Computed values

When tetragonal TiHfCN [P4/mmm] (under uniaxial strain of -0.8% in the [001] direction) is calculated with PBEsol (remark: without LO-TO splitting), the maximum zone-center phonon frequency (no LO-TO splitting) is 622 cm-1. When cubic LiAg2Cd [Fm-3m] (constrained to the ScAg2Cd lattice) is calculated with PET-OMAD-S (machine-learned potential), the wavenumber of the lowest-lying optical phonon at the Brillouin zone centre (negative if imaginary) is 70.84 cm-1. When unstrained SiO2 (P42/mnm) is measured, the optical gap is 8.75 eV (single crystal, 290 K, optical absorption threshold). We ran PBEsol on α-quartz silicon dioxide [P3121] (-3% equibiaxial strain in (0001), other strain components zero) and found that its theoretical minimum vertical band gap is 6.130 eV. We ran r²SCAN on rhombohedral W3Mo4 [R-3m] and found that its enthalpy of formation is 0.43 eV/atom. We ran PET-MAD-S 1.6 (machine-learned potential) on tetragonal Ca3H2I4 [I4/mmm] and found that its V/N is 38.9 A^3/atom. We ran PBE+D3(BJ) on Mo3VS8 [Imm2] and found that its enthalpy of formation is -1.00 eV/atom. When tetragonal Fe6NiPt [P4/mmm] is calculated with PET-OMat-S (machine-learned potential) (remark: doubtful: it relaxed to a cell whose proportions differ from the given one's by over 8%), the bulk modulus B_0 is 135 GPa. When orthorhombic AuScSn2O6 [Pmm2] (at 2.5 GPa) is calculated with PBEsol, the maximum first-shell bond length around gold is 2.091 angstrom and the volume change is -2.515 %. We ran BLYP on MgHg3Zn2Te6 [P3m1] and found that its V/N is 36.3 A^3/atom. When pyrite-type ruthenium disulphide [Pa-3] is calculated with PET-OMat-S (machine-learned potential), the polycrystalline longitudinal sound velocity is 7.188 km/s, the v_t (polycrystal) is 4.312 km/s and the Debye temperature derived from elastic moduli is 575.5 K. We ran SevenNet-0 (machine-learned potential) on monoclinic LuGa3O6 [Cm] (+1.2% isotropic strain within the (010) plane) and found that its V/N is 12.3 A^3/atom. Experiment gives MoS2 (P63/mmc) an electron mass of 0.85 m_e (approximate, electron-doped surface layer, density of order 1e13 cm-2, ARPES). We ran optB88-vdW on rhombohedral molybdenum disulphide [R3m] (constrained to the MoSe2 lattice) and found that its m_e* is 0.63 m₀.